Calculated properties

1. K2Li2TiO4 (P21/c): r²SCAN volume 14.2 Å³ per atom
2. RbGa3O5 (R-3c): HSE06 computed least direct gap 4.62 eV, computed band gap with spin-orbit coupling 4.59 eV
3. (111) Li3Sn7Te10 surface (P4/mmm): r²SCAN surface energy 0.20 J/m²
4. alpha-vanadium pentoxide (Pmmn): r2SCAN+U+rVV10 volume 12.3 Å³ per atom [experiment: volume 12.80 Å³/atom (292 K, diffraction)]